Simulation summary

tetragonal Sc2O2Se in I4/mmm, 10 GPa by DFT (PBE) => calculated bandgap 1.29 eV
GaSe in P-6m2 by PBE+D3(BJ) => lowest Γ-point phonon frequency excluding acoustic modes (imaginary reported as negative) 18.58 1/cm
GaGe in F-43m by MACE-MPA-0 (machine-learned potential) => bulk modulus 42 GPa
KAlMo2O8 in P-3m1, -2.4% biaxial strain in the (0001) plane by DFT (LDA) (remark: doubtful) => me* 3.13 mₑ
rock salt SnTe in Fm-3m, (110) biaxial strain, ε = -2% by PBE+SOC => average volume per atom 32.5 Å³ per atom [measured: unstrained SnTe (Fm-3m): volume 31.45 Å³/atom (diffraction)]
rhombohedral ordered Mg0.5Zn0.5O in R-3m by DFT (LDA) => mass density 5.519 g/cm³, average nearest-neighbor distance 2.085 angstrom, length of lattice vector a 2.967 angstrom, cell length c 14.41 angstrom, shortest Zn–X distance (X any atom) 2.107 angstrom
monoclinic SnSi2O6 in C2/c by DFT (r2SCAN) => calculated direct gap Eg,dir 4.163 eV
trigonal ordered GaP0.5As0.5 in P3m1, (0001) biaxial strain, ε = +3% by PET-OMAD-S (machine-learned potential) => average volume per atom 22.4 Å³ per atom
wurtzite GaAs by DFT (PBEsol) => calculated direct gap Eg,dir 0.385 eV [measured: GaAs (sphalerite, F-43m): band gap 1.43 eV (at Γ)]
tetragonal La2FeAl8 in P4/mmm by DFT (PBE) => length of lattice vector a 4.350 angstrom, cell length c 11.61 angstrom, mass density 4.152 g/cm³, average nearest-neighbor distance 2.826 angstrom
hexagonal ordered Hf0.5Ti0.5N in P-6m2 by PW91 (remark: doubtful) => average Fermi velocity 4.005 10⁵ m/s
trigonal YBiAl2O6 in P-3m1 by mBJ => calculated bandgap 3.22 eV
Pd2Si in P-62m, at 2.5 GPa by DFT (PBEsol) => lowest Γ-point phonon frequency excluding acoustic modes (imaginary reported as negative) 53.08 1/cm
NbMn2Al in Fm-3m, spins ferromagnetic by DFT (PBE) => average volume per atom 13.5 Å³ per atom
GeSi4C5 in R3m by GFN1-xTB (tight binding) => average volume per atom 11.5 Å³ per atom
monoclinic ordered Nb0.5Ta0.5Al3 in C2/m, (001) biaxial strain, ε = +2% by DFT (PBE) => DOS near EF (about ±0.2 eV) 0.151 states/eV per atom, ΔE vs. the undeformed cell 10.41 meV per atom, ⟨σ∥⟩ (tension positive) 5.119 GPa
Te in C2/m, at 0.5 GPa by DFT (PBEsol) => relative change in volume ΔV/V0 -1.013 %
CuAu-ordered In0.5Ga0.5Sb by DFT (PBE) => mass density 5.353 g/cm³, average nearest-neighbor distance 2.753 angstrom, length of lattice vector a 4.539 angstrom, cell length c 6.443 angstrom, average distance from the Sb site to its 4 nearest neighbors 2.785 angstrom
tetragonal Sr2SnRuO6 in I4/m by DFT (r2SCAN) => maximum site-projected spin moment 1.500 Bohr magnetons
rhombohedral Sc2AlGaO6 in R3, constrained to the V2AlGaO6 lattice by PW91 => calculated direct gap Eg,dir 4.731 eV
cubic LiAg2Ge in Fm-3m by DFT (r2SCAN) => average volume per atom 16.1 Å³ per atom [measured: volume 15.82 Å³/atom (diffraction)]
YScO3 in P3m1 by DFT (PBEsol) => average volume per atom 12.1 Å³ per atom
Al2Se2ClBr in Pmm2 by PBEsol+D3(BJ) => formation energy per atom -1.11 eV atom⁻¹
Bi2Sb4Se6Te3, 2D sheet, -2.4% equibiaxial in-plane strain by PBE+D3(BJ) => ionization potential 5.47 eV